## PbCdS<sub>2</sub> (#115), at the lattice parameters of CdHgS<sub>2</sub>
LDA results
calculated smallest direct gap: 1.006 eV

## Ag<sub>2</sub>Cs<sub>3</sub>Cl<sub>5</sub> (#123)
HSE06@PBE results
calculated smallest direct gap: 3.750 eV

## MgCd<sub>2</sub>Se<sub>3</sub> (#156), +4.5% uniaxial deformation along [1-100], cell otherwise fixed
PBEsol results
calculated smallest direct gap: 0.773 eV

## RbO<sub>4</sub>Cl (#216)
LDA results
calculated smallest direct gap: 5.406 eV

## Mg<sub>3</sub>SeTe<sub>2</sub> (#156), (0001) in-plane biaxial strain of -0.5%
GW (G0W0 from PBE) results
calculated smallest direct gap: 3.077 eV

## Ca2SbTaO6 (I4/m), at 4 GPa
PBE results
calculated smallest direct gap: 1.601 eV

## WO3 (Pm-3m), -3% uniaxial strain along [110], other dimensions held
B3LYP results
calculated smallest direct gap: 3.095 eV
experiment: unstrained WO3 (P21/c): smallest direct gap 3.5 eV (direct optical gap, photoelectrochemical)

## TiZrSr<sub>2</sub>O<sub>6</sub> (#38)
PBE results
calculated smallest direct gap: 3.276 eV

## wurtzite AlAs (P63mc), on the lattice of GaAs
WC results
calculated smallest direct gap: 1.706 eV
experiment: unstrained AlAs (F-43m): smallest direct gap 3.02 eV

## ZrSrO<sub>3</sub> (#38), under an applied pressure of 1.5 GPa
PBEsol results
calculated smallest direct gap: 3.675 eV

## KTlAl2F8 (Cmmm), +2% biaxial strain in the (001) plane
revPBE results
calculated smallest direct gap: 6.129 eV

## Mo<sub>3</sub>WTe<sub>8</sub> (#44), uniaxial [100] strain of +0.5%
PBE results
calculated smallest direct gap: 0.920 eV

## Al<sub>2</sub>GaBN<sub>4</sub> (#25)
HSE06@PBE results
calculated smallest direct gap: 3.563 eV

## BaMg2Sb2 (P-3m1)
PBE+D3(BJ) results
calculated smallest direct gap: 1.365 eV

## Al<sub>4</sub>YLa<sub>3</sub>O<sub>12</sub> (#229), under an applied pressure of 12 GPa
HSE06@PBE results
calculated smallest direct gap: 5.263 eV

## Ge<sub>2</sub>SeTe, two-dimensional crystal, in-plane strain: +3%, biaxial
GLLB-SC results
calculated smallest direct gap: 1.508 eV

## VIrSr<sub>2</sub>O<sub>6</sub> (#87)
LDA results
calculated smallest direct gap: 0.156 eV

## In2GaAlP4 (Pmm2, No. 25)
r²SCAN0 results
calculated smallest direct gap: 2.945 eV

## rock-salt SrO
GW (G0W0 from PBE) results
calculated smallest direct gap: 5.046 eV
experiment: smallest direct gap 5.79 eV (NaCl type, single crystal, 2 K, direct gap at X point)

## cubic TiBaO<sub>3</sub>, -3.6% uniaxial deformation along [110], cell otherwise fixed
r2SCAN results
calculated smallest direct gap: 2.108 eV
experiment: unstrained TiBaO3 (Pm-3m): band gap 3.41 eV (thermal gap from high-temperature equilibrium conductivity (above 600 C), conductivity minimum vs PO2)

## PbSi<sub>5</sub>Ge<sub>6</sub> (#5)
HSE06 results
calculated smallest direct gap: 1.065 eV

## double perovskite Ba2ScNbO6 (Fm-3m), +0.8% biaxial strain in the (001) plane
HSE06 results
calculated smallest direct gap: 4.181 eV

## β-Si<sub>3</sub>N<sub>4</sub> (#176), uniaxial [1-100] strain of +3.6%
GFN1-xTB (tight binding) results
calculated smallest direct gap: 4.889 eV
experiment: unstrained Si3N4 (cubic spinel, Fd-3m): band gap 4.8 eV (powder, soft X-ray absorption and emission spectroscopy)

## InY<sub>2</sub>N<sub>3</sub> (#164), at the lattice parameters of Sc<sub>2</sub>InN<sub>3</sub>
GW (G0W0 from PBEsol) results
calculated smallest direct gap: 2.411 eV